Simulation summary

CeNi (Cmcm)
functional: HSEsol+SOC
atomic volume: 19 Å^3/atom

Nb5Mo (Cmmm)
functional: TM
atomic volume: 17 Å^3/atom

C16H22Br6F2N2Sn (P-1, no. 2)
functional: vdW-DF2
atomic volume: 13 Å^3/atom
observed: volume = 12.91 Å³/atom (296 K, diffraction)

Na2LaYSe4 (P2/m)
functional: PET-MAD-S 1.6 (machine-learned potential)
atomic volume: 27 Å^3/atom

AsO (C2/c, no. 15), P = 3 GPa
functional: r2SCAN+D3(BJ)
atomic volume: 16 Å^3/atom

C12O12Ru4S4 (I-43m, no. 217), P = 4.5 GPa
functional: rVV10
atomic volume: 14 Å^3/atom

C14 Cr2Ti, -2% biaxial strain parallel to (0001)
functional: r²SCAN
atomic volume: 13 Å^3/atom
observed: unstrained Cr2Ti (P63/mmc): volume = 14.05 Å³/atom (diffraction)

OsPbTi (Cmcm, no. 63)
functional: PET-OMat-S (machine-learned potential)
atomic volume: 18 Å^3/atom

Co2NbRu2Ti (Imm2, no. 44), +2.25% biaxial strain parallel to (010)
functional: HSE
atomic volume: 14 Å^3/atom

Hf2S10SnTi2 (C2/m, no. 12), P = 6 GPa
functional: CHGNet 0.3.0+D3(BJ) (machine-learned potential)
atomic volume: 18 Å^3/atom

Al4Ga2N3P3 (P3m1, no. 156)
functional: rev-vdW-DF2
atomic volume: 15 Å^3/atom

ordered CdSe0.5Te0.5 (Pmmn, no. 59)
functional: r2SCAN+rVV10
atomic volume: 25 Å^3/atom

CrIr2Rh (P4/mmm, no. 123)
functional: PET-OMat-S (machine-learned potential)
atomic volume: 14 Å^3/atom

Nb3Rh (Cmcm)
functional: r2SCAN+SOC
atomic volume: 17 Å^3/atom
observed: Nb3Rh (Pm-3n): volume = 16.73 Å³/atom (diffraction)

φ-AgIn2 (I4/mcm, no. 140), [001] axis strained uniaxially by -1.5%
functional: HISS
atomic volume: 22 Å^3/atom
observed: unstrained AgIn2 (I4/mcm): volume = 22.17 Å³/atom (diffraction)

ordered Na0.8Li0.2I (R-3m, no. 166)
functional: GGA-PBEsol
atomic volume: 31 Å^3/atom

AgBiS2 (P4mm, no. 99)
functional: PBEsol+D3(BJ)
remark: doubtful: it relaxed to a cell whose proportions differ from the given one's by over 8%
atomic volume: 21 Å^3/atom
observed: AgBiS2 (P-3m1): volume = 22.79 Å³/atom (diffraction)

ordered Zr1.5Ti1.5Ir (R32, no. 155)
functional: HISS
atomic volume: 18 Å^3/atom

AlGeTa4 (I422, no. 97)
functional: r2SCAN+SOC
atomic volume: 17 Å^3/atom

CuAg3Cd2Ge2S2Te6 (P1), at 4 GPa
functional: r²SCAN
atomic volume: 26 Å^3/atom

anti-Ruddlesden–Popper As2Ca4O (I4/mmm, no. 139), +1.5% biaxial strain parallel to (100)
functional: HSE
atomic volume: 23 Å^3/atom

Co2Ge3Ni (P4/mmm, no. 123)
functional: GGA-PBEsol
atomic volume: 12 Å^3/atom

AgAlLiS4Tl (I-4, no. 82)
functional: PET-OMat-S (machine-learned potential)
atomic volume: 23 Å^3/atom

MoSe4Te2V2 (P3m1, no. 156)
functional: rVV10
atomic volume: 23 Å^3/atom